DFT results

ordered W₀.₅Mo₀.₅O₃ in P2₁, +1% [100] uniaxial strain | GGA-PBEsol | computed smallest direct gap: 1.224 eV
Hf3 N8 Si3 in Pm, with the lattice vectors of Ge₃Si₃N₈ | PBE0@PBE | computed smallest direct gap: 3.558 eV
MgZnO2 in R-3m, -1% uniaxial strain along [0001] | HSE06@PBE | computed smallest direct gap: 4.920 eV [measured: MgZnO2 (alloy, P63mc): band gap 4.5 eV (film)]
Hf2 S2 Se4 Zr1 in Cm, P = 2 GPa | PBE0@PBE | computed smallest direct gap: 2.128 eV
Cd1 Cu2 Te4 Ti1 in I4̄2m | GGA-PBE | computed smallest direct gap: 0.422 eV
HfSiC2 in P63mc | mBJ | computed smallest direct gap: 1.880 eV
ordered Hf₀.₅Zr₀.₅SiO₄ in I4̄m2, -4.5% biaxial strain in (001), no Poisson relaxation | HSE06@PBE | computed smallest direct gap: 7.946 eV
Ge1 N4 Si2 in P2₁/m, +1% [010] uniaxial strain | GFN1-xTB (tight binding) | computed smallest direct gap: 3.879 eV
B20 RuSi | HSE06@PBE | computed smallest direct gap: 0.752 eV [measured: band gap 0.26 eV (electrical transport)]
In3 P2 Sb1 in Imm2 | HSE06+D3(BJ) | computed smallest direct gap: 0.639 eV
ordered Ba₀.₅Sr₀.₅Hf₀.₅Zr₀.₅O₃ in P2/m, P = 8 GPa | GGA-PBE | computed smallest direct gap: 3.543 eV
Au6 Cd1 Se6 Zr1 in R3, P = 6 GPa | HSEsol | computed smallest direct gap: 0.467 eV